α-quartz SiO2 (space group P3121) | PBE+D3(BJ) | average volume per atom: 12.1 Å^3/atom [experiment: volume 12.57 Å³/atom (diffraction)]
orthorhombic In₂GaAs₃ (space group Imm2, orthorhombic), biaxially strained by -1% in the (001) plane | PBE+D3(BJ) | elastic strain energy: 1.402 meV atom⁻¹ | average of the two in-plane principal stresses (tension taken as positive): -0.836 GPa
CuS2 (space group Pa-3), started as Pa-3 | r2SCAN+D3(BJ) | calculated bandgap energy: 0.00 eV [experiment: band gap 0 eV (a metal, no gap)]
trigonal AlBAs₂ (space group P3̄m1, trigonal) | DFT (LDA) | near-Fermi-level density of states (DOS, window half-width ≈ 0.2 eV): 0.348 states/eV per atom
Mg2RuRhNi4C2 (space group I4/mmm) | PET-OMat-S (machine-learned potential) | average volume per atom: 11.8 Å^3/atom
rhombohedral BaMnO₃ (space group R3m, rhombohedral), biaxially strained by +3% in the (0001) plane | DFT-PBEsol (remark: doubtful) | m_e*: 2.77 m_0
orthorhombic ordered In₀.₆Ga₀.₂Al₀.₂P (space group Imm2, orthorhombic) | DFT-r2SCAN | m_e*: 0.14 m_0
cubic KPdIn (space group F4̄3m, cubic) | PBE+SOC | near-Fermi-level density of states (DOS, window half-width ≈ 0.2 eV): 0.529 states/eV per atom